DFT results

At the r²SCAN+D4 level, K7NaS4 (space group P-43m) shows a computed bandgap energy of 2.77 eV.
At the MS2 level, rock salt BaSe (+0.75% isotropic strain within the (001) plane) shows a computed bandgap energy of 2.29 eV. When unstrained BaSe (Fm-3m) is measured, the band gap is 3.6 eV.
According to HSE06@PBE, antifluorite Na2Te has a computed bandgap energy of 2.82 eV.
According to revPBE+D3(BJ)+SOC, rhombohedral B2PSb (space group R3m) (+2% isotropic strain within the (0001) plane) has a computed bandgap energy of 0.37 eV.
At the r2SCAN meta-GGA level, cubic ReO3 (space group Pm-3m) (-3% biaxial strain in the (111) plane) shows a computed bandgap energy of 0.00 eV. Experimentally, unstrained ReO3 (Pm-3m) has a band gap of 0 eV (a metal, no gap).
According to GW (G0W0@PBE), β-cristobalite SiO2 (space group I-42d) has a computed bandgap energy of 8.94 eV. Experiment gives SiO2 (phase not stated) a band gap of 9.0 eV (indirect).
According to HSEsol, beta-BaCu2S2 has a computed bandgap energy of 1.26 eV. In the lab, BaCu2S2 (phase not stated) shows a band gap of 2.3 eV.
At the AM05 level, hexagonal KZnSb (space group P-6m2) shows a computed bandgap energy of 0.51 eV.
At the r2SCAN meta-GGA level, tetragonal CdZnSe2 (space group P-4m2) shows a computed bandgap energy of 1.29 eV. In the lab, CdZnSe2 (alloy, F-43m) shows a band gap of 2.1 eV (experimental value quoted from Adachi's 2009 compilation).
At the PBE+D4+U level, ZnO (space group F-43m) shows a computed bandgap energy of 1.85 eV. In experiments on it, the band gap is 3.27 eV (zinc blende).
At the GW (G0W0@PBE) level, zinc blende GaP (space group F-43m) (-2.25% isotropic strain within the (001) plane) shows a computed bandgap energy of 1.82 eV. Experimentally, unstrained GaP (zinc blende, F-43m) has a band gap of 2.26 eV (indirect).
At the r2SCAN meta-GGA level, cubic Li8SO3 (space group Pm-3m) shows a computed bandgap energy of 3.99 eV.